Simulation summary

tetragonal SmTcPO (space group P4/nmm, No. 129); PBEsol, quasi-harmonic to first order; PBEsol coefficient of linear thermal expansion (CLTE) at room temperature, averaged over the three axes: 7.5 10⁻⁶/K; PBEsol mean coefficient of linear thermal expansion (CLTE) between 300 and 1000 K: 8.3 10⁻⁶/K; GGA-PBEsol mean Grüneisen coefficient at room temperature: 1.10
tetragonal BaAgTeCl (space group P4/nmm, No. 129); hybrid DFT (HSE06); calculated E_gap: 2.2 eV
NaInHfBr6 (space group R3); r2SCAN+rVV10; volumetric mass density: 4.73 g cm⁻³; atomization energy per atom: 3.60 eV atom⁻¹
tetragonal Pr₃Nb₂N₆ (space group I4/mmm, No. 139); DFT (r2SCAN); volumetric mass density: 7.01 g cm⁻³; E_hull (compound itself excluded from the hull): -143 meV atom⁻¹; electronic density of states at the Fermi level N(E_F): 0.14 per eV per atom
Ti5Tc2Zn (space group P4/mmm); DFT (PBEsol); ω_ln: 17.0 meV; London penetration depth λ_L in the clean limit: 66 nm; superconducting coherence length in the clean limit: 46 nm; relative spread of the superconducting gap Δ_k across the Fermi surface: 92 %; λ⟨ω²⟩: 295 meV²
hexagonal Sc₂O₂S (space group P6₃/mmc, No. 194); r2SCAN+rVV10; formation energy per atom: -3.4 eV atom⁻¹; vs measured: formation enthalpy = -1828 kJ/mol (hexagonal, 298 K)
tetragonal LaRuGeO (space group P4/nmm, No. 129); DFT (r2SCAN); formation energy per atom: -1.8 eV atom⁻¹
tetragonal Sm₂ScV₃O₁₂ (space group I4₁/amd, No. 141); DFT (r2SCAN); atomic volume: 13 Å³ per atom
hexagonal Na₃Sb (space group P6₃/mmc, No. 194); r2SCAN+rVV10 with independent particles and r2SCAN+rVV10's gap, where absorption reaches 1 per μm; threshold energy hν for an absorption coefficient of 1 per micron: 1.07 eV
tetragonal LiSn₃ (space group I4/mmm, No. 139); DFT (r2SCAN); phonon-limited electrical resistivity at room temperature in the lowest-resistivity direction: 31.47 μΩ·cm
orthorhombic LaN₂ (space group Immm, No. 71); DFT (PBEsol); total magnetic moment per atom: 0.0 μB per atom
monoclinic Na₂Ge₃P₃ (space group C2/m, No. 12); r2SCAN+rVV10; total magnetic moment per atom: 0.0 μB per atom
Li4SrAs2 (space group R-3m); r2SCAN+rVV10 with independent particles and r2SCAN+rVV10's gap; IPA optical dielectric constant: 7.58; variation of the optical absorption onset with polarisation: 0.14 eV
CaC2-type BaO₂; DFT (r2SCAN); hole effective mass in the heaviest direction: 5.81 m0; splitting between the top two valence bands at the VBM: 0.00 eV; minimum CB to CB+1 separation ΔE_min around the CBM: 1.69 eV; smallest energy separation to the next band among states near the valence band maximum: 0.00 eV; energy separation between the CBM and the opposite-spin conduction band edge: 0.00 eV; abs(E_v↑ − E_v↓): 0.00 eV
tetragonal MoMnPt₂ (space group P4/mmm, No. 123); DFT (r2SCAN); current spin polarisation (positive for majority spin): 0.0 %; ω_p,min over all directions: 2.02 eV; max. eigenvalue of the ω_p tensor: 3.47 eV; ρ_0λ: 22.0 10⁻¹⁶ Ω m²; best-axis resistivity scaling figure of merit ρ_0 × λ: 17.3 10⁻¹⁶ Ω m²; ρλ figure of merit along the least favorable axis: 48.3 10⁻¹⁶ Ω m²
cubic TaOsSb (space group F4̄3m, No. 216); DFT (r2SCAN); volumetric mass density: 13.78 g cm⁻³; E_hull (compound itself excluded from the hull): -77 meV atom⁻¹; atomization energy per atom: 6.49 eV atom⁻¹
half-Heusler HfIrSb; r2SCAN+rVV10; volumetric mass density: 13.21 g cm⁻³; E_hull (compound itself excluded from the hull): -273 meV atom⁻¹; atomization energy per atom: 6.72 eV atom⁻¹
tetragonal Ca₃In₂N₃ (space group I4/mmm, No. 139); r2SCAN+rVV10 (remark: the magnetic order is undecided); highest magnetic moment on any atom: 0.46 μB; saturation magnetization: 0.04 T; Fermi-level spin polarization magnitude: 59 %; energy advantage of parallel spin alignment over the best alternative arrangement: -0.1 meV per magnetic atom
trigonal RbNa₂Sc(BO₃)₂ (space group P3̄m1, No. 164); BEEF-vdW; volumetric mass density: 2.73 g cm⁻³
tetragonal SrPt₂Sb₂ (space group P4/nmm, No. 129); DFT (r2SCAN); formation energy per atom: -0.8 eV atom⁻¹
Li2CrO3 (space group Immm); r2SCAN+U; harmonic volumetric heat capacity at 298 K (r2SCAN+U): 3.77 MJ/(m³·K)
tetragonal Bi₃O₂SCl₃ (space group P4mm, No. 99); r2SCAN+rVV10; formation energy per atom: -1.2 eV atom⁻¹
NaBiO2 (space group C2/c); DFT (r2SCAN); volumetric mass density: 7.06 g cm⁻³; atomization energy per atom: 3.74 eV atom⁻¹
hexagonal Zr₅Rh₃N (space group P6₃/mcm, No. 193); a learned potential, at 300 K with vibrations, on a structure that the potential relaxed and DFT didn't; MLIP atomic volume at room temperature with phonon contributions: 16.97 Å³ per atom
trigonal K₂Ta₂WO₉ (space group P3m1, No. 156); DFT (r2SCAN); formation energy per atom: -2.7 eV atom⁻¹
monoclinic Ba₃Hg₂Sb₄ (space group C2/m, No. 12); r2SCAN+rVV10; atomic volume: 34 Å³ per atom
orthorhombic LaThBeSi₃ (space group Imm2, No. 44); DFT (r2SCAN); intrinsic resistivity at 300 K: 19 μΩ·cm
tetragonal Lu₃ScPb₂Te₂ (space group P4/mmm, No. 123); a learned potential, which relaxed it where DFT didn't; volume V from ML-potential-only geometry optimization: 27.21 Å³ per atom; ML-potential formation energy at its own relaxed geometry: -0.966 eV atom⁻¹; distance to the convex hull for the structure optimised solely with a machine-learnt potential: 41 meV atom⁻¹
hexagonal Rb₂Ga₁₂Se₁₃ (space group P6̄, No. 174); r2SCAN+rVV10; total magnetic moment per atom: 0.0 μB per atom
Zr2AsN (space group R-3m); DFT (r2SCAN); total magnetic moment per atom: 0.0 μB per atom
orthorhombic Li₂SnF₄ (space group Immm, No. 71); r2SCAN+rVV10; calculated direct gap E_g^dir: 2.38 eV
orthorhombic NbPS (space group Immm, No. 71); r2SCAN+rVV10; atomic volume: 16 Å³ per atom; vs measured: volume = 16.08 Å³/atom (diffraction)